Measurements on CuLaOSe (P4/nmm) find a band gap of 2.8 eV (powder, diffuse reflectance absorption edge). G₀W₀@PBE predicts that CuLaOSe (P4/nmm) (structure from r2SCAN relaxation) has a calculated min. direct gap of 2.73 eV.
r²SCAN predicts that GaRhCoTa (F-43m) has a Curie temperature T_C of 163 K, a mean-field transition temperature T_MF of 179 K, a Weiss temperature of 179 K, a width of the magnon spectrum of 58 meV, a spin-wave stiffness constant D of 273 meV Å² and a micromagnetic exchange constant of 3.9 pJ/m.
r²SCAN gives TaPdPt3 (C2/c) an EFG asymmetry parameter η at the Ta site of 0.36.
r2SCAN with HSE06 band edges predicts that MoN on Ga2AsSb(110) (remark: this method failed a lab check: a barrier's change between two contacts on one III–V crystal; this method failed a lab check: a barrier's change between two nitrides or other such compounds on Si or Ge) has an electron injection barrier of -0.11 eV and a hole injection barrier of 0.52 eV.
r2SCAN+rVV10 gives R-3m Al4C3(0001) on F-43m InSb(111)A a dipole potential step across the interface of -0.50 eV.
r2SCAN+rVV10 predicts that a film of Mo2C(010) [Pbcn] on MgGeAs2(101) [I-42d] has a shortest nearest-neighbour distance across the interface of 2.23 Å and a dipole potential step across the interface of -0.35 eV.
r²SCAN predicts that Ti2RuPt (P4/mmm) has a zz component of the Pt electric-field-gradient tensor in its principal axis system of -11.1 ×10²¹ V/m² and an EFG asymmetry parameter η at the Pt site of 0.00.
HSE06 + SOC predicts that holes in InBiO4 (P2/c) has a thermopower at 600 K for a doping level of 1e+18 cm⁻³ of 848 uV/K, a thermopower at 600 K for a doping level of 1e+19 cm⁻³ of 649 uV/K, a thermopower at 600 K for a doping level of 1e+20 cm⁻³ of 451 uV/K and a thermopower at 600 K for a doping level of 1e+21 cm⁻³ of 257 uV/K.
HSE06 predicts that Ba2YPdO6 (Fm-3m) has a max. abs. magnetic moment per Pd atom (within atomic spheres) of 0.40 Bohr magnetons.
r2SCAN+rVV10 gives Hg2KF6 (C2/m) a magnitude of C_Q(Hg) of 238 MHz and a highest nuclear quadrupole resonance frequency of mercury of 125 MHz.
r2SCAN+U+rVV10 shifted to the HSE06 gap gives Fe2SbCl8 (C2/m) a maximum theoretical PV efficiency for a 0.5-micrometer-thick absorber (direct absorption only) of 5.0 %.
r²SCAN gives a neutral Ge vacancy in ZrGeO4 (I41/a) (Ge-rich) a ΔE_f without atomic relaxation of 11.68 eV.
r²SCAN predicts that the 197Au Mössbauer spectrum of Y5Rh4Au (P4/mmm) has a quadrupole splitting ΔE_Q of Au of 0.29 mm/s, a zz component of the Au electric-field-gradient tensor in its principal axis system of 2.75 ×10²¹ V/m² and an EFG asymmetry parameter η at the Au site of 0.00.
r²SCAN gives double perovskite SnMgLa2O6 an effective mass of the hole polaron of 4.0 m₀.
r2SCAN with HSE06 band edges gives Sc on Al's site in ScAlO3 perovskite (Pnma) (in the growth that favours it most) a defect formation energy at the valence band maximum (q = 0) of 1.14 eV.
r2SCAN+rVV10 predicts that the 197Au Mössbauer spectrum of NaAu(CN3S2)2·3H2O (P-1) has a quadrupole splitting ΔE_Q of Au of -5.56 mm/s, a zz component of the Au electric-field-gradient tensor in its principal axis system of -51.9 ×10²¹ V/m² and an EFG asymmetry parameter η at the Au site of 0.25.
r²SCAN predicts that Pt2PdTi2 (P4/mbm) has a magnitude of C_Q(Pd) of 31.7 MHz, a highest nuclear quadrupole resonance frequency of palladium of 9.51 MHz, a zz component of the Pt electric-field-gradient tensor in its principal axis system of 19.6 ×10²¹ V/m² and an EFG asymmetry parameter η at the Pt site of 0.09.
r2SCAN + SOC gives CrV3Se8 (R-3m) an orbital magnetic moment of chromium with spins along c of -0.015 Bohr magnetons and an orbital moment of Cr for a-axis magnetisation of 0.007 Bohr magnetons.
r²SCAN predicts that cubic Gd2O3 (for T = 300 K) has a median phonon mean free path for heat conduction of 140 nm.
r²SCAN gives Y8AuIn3 (P63mc) a zz component of the Au electric-field-gradient tensor in its principal axis system of 15.4 ×10²¹ V/m², an EFG asymmetry parameter η at the Au site of 0.00, a magnitude of C_Q(Au) of 204 MHz and a highest nuclear quadrupole resonance frequency of gold of 102 MHz.
r²SCAN predicts that AgCo2Ti2 (P4/mbm) has an energy of the most stable non-altermagnetic spin configuration with respect to the most stable altermagnetic one of 2.4 meV per magnetic atom.
r²SCAN gives a NbN contact to AlN(000-1) a specific interface energy γ_i of 0.59 J m-2.
HSE06 + SOC gives the interface of In0.1875Al0.8125N with GaN, coherently strained to (0001)-oriented GaN (remark: this method failed a lab check: barrier for holes) a valence band discontinuity ΔE_v (positive if higher in the first layer) of -0.379 eV.
r²SCAN gives AlIrY (Pnma) a zz component of the Ir electric-field-gradient tensor in its principal axis system of 23.0 ×10²¹ V/m², an EFG asymmetry parameter η at the Ir site of 0.27, a magnitude of C_Q(Ir) of 453 MHz and a highest nuclear quadrupole resonance frequency of iridium of 229 MHz.
r2SCAN + SOC gives Mn2SiP4O14 (C2/c) a magneto-crystalline anisotropy energy density K_MCA of 0.0030 MJ/m³ and a MAE of 0.0025 meV per magnetic atom.
r²SCAN predicts that LaCeH2S2 (P-6m2) has a m_e* (DOS) of 0.38 m₀, an effective density of states at the conduction band edge at 300 K of 5.9e+18 cm^-3, a CB1–CB2 separation within the CBM spin channel of 0.24 eV, an absolute energy difference between the majority- and minority-spin conduction band edges of 0.12 eV, an effective mass (holes) of 32 m₀ and a m_dh* of 14 m₀.
HSE06 + SOC predicts that holes in CuC2NH2Br (P-1) has a thermopower at 900 K for a doping level of 1e+18 cm⁻³ of 741 uV/K, a thermopower at 900 K for a doping level of 1e+19 cm⁻³ of 542 uV/K, a thermopower at 900 K for a doping level of 1e+20 cm⁻³ of 343 uV/K and a thermopower at 900 K for a doping level of 1e+21 cm⁻³ of 141 uV/K.
DD-RSH-CAM gives Ti substituting for Ga in wurtzite GaN (remark: further charges may be stable; this method failed its lab check on such levels) a charge-state transition level (+/0) under the CBM of 0.32 eV.
r²SCAN predicts that Na2HgC2O6 (R-3) has a zz component of the Hg electric-field-gradient tensor in its principal axis system of -7.11 ×10²¹ V/m² and an EFG asymmetry parameter η at the Hg site of 0.00.
r²SCAN gives Nb9Te8 (P1) a C14 of 7.1 GPa, a C15 of -3.7 GPa and a C16 of 9.3 GPa.
PBE0 predicts that Pt3Ta (P21/m) has a heat of formation of -0.89 eV atom⁻¹.
HSE06 gives an As-on-Ga antisite in CuAu-I-type GaSb0.5As0.5 (remark: further charges may be stable) a charge-state transition level (2+/+) referenced to the VBM of 0.09 eV, a charge-state transition level (2+/+) under the CBM of 0.57 eV, a charge-state transition level (+/0) referenced to the VBM of 0.39 eV and a charge-state transition level (+/0) under the CBM of 0.27 eV.